DFT results

PBE+U gives CsRbNi2F8 [P4/nmm] a formation energy of -2.35 eV per atom.
PBEsol gives Ag2FBr [Amm2] (pressurized to 4 GPa) a volume of 17.1 Å³ per atom.
PBEsol gives Sr2HfPbO6 [Fm-3m] (at 1.5 GPa) a calculated smallest direct gap of 2.706 eV.
PET-MAD-S 1.6 (machine-learned potential) predicts that ordered Hf0.4Ti0.6N [C2/m] (under biaxial strain of +2% in the (001) plane) has an energy relative to the unstrained cell of 12.27 meV/atom and a mean in-plane stress, positive in tension of 9.161 GPa.
LAK predicts that AgBGe [P63/mmc] has a density of states within about 0.2 eV of the Fermi level of 0.145 states/eV per atom.
LAK predicts that Zr2Nb3CN4 [Immm] has a density of states within about 0.2 eV of the Fermi level of 0.386 states/eV per atom.
PBEsol predicts that MnIr3 [Cmcm] (under biaxial strain of +1% in the (001) plane) has a calculated band gap of 0.00 eV.
rev-vdW-DF2 gives Sn4SSe3 [Pm] (at 6 GPa) (remark: doubtful: the gap is so narrow that the bands may be crossed or inverted) a calculated smallest direct gap of 0.227 eV. Measurements on Sn4SSe3 (alloy, Pnma) at ambient pressure find a band gap of 0.94 eV (300 K).
r²SCAN+D3(BJ) predicts that Mg2ZnAs2 [I4/mmm] has a density of states within about 0.2 eV of the Fermi level of 0.074 states/eV per atom.
HSE06@PBE predicts that MgCd2STe2 [Imm2] (+2% biaxial strain in the (100) plane) has a calculated band gap of 1.33 eV.
PBE gives Ta3VO10 [Amm2] (under biaxial strain of +2.25% in the (100) plane) a lattice constant a of 7.064 Å, a lattice constant b of 7.267 Å, a lattice constant c of 9.558 Å, a density of 5.102 g/cm³, a mean distance to the nearest neighbour of 1.838 Å and a shortest distance from V to its first shell of neighbours of 1.733 Å.
rev-vdW-DF2 predicts that AgAuB2C2 [P-3m1] has a formation energy of 0.32 eV per atom.
BLYP predicts that NbTi3Si2Ge2 [Pmmm] has a volume of 16.8 Å³ per atom.
PBE+U gives BaSrTi2O6 [Pm] a mean electron effective mass of 0.90 electron masses.
PBEsol gives K2InGaSe4 [I-42m] a mean electron effective mass of 0.22 electron masses.
PBEsol predicts that Ga2AlP2As [P3m1] (ε_[1-100] = +2%, uniaxial) has an energy relative to the unstrained cell of 3.183 meV/atom and a uniaxial stress, positive in tension of 2.472 GPa.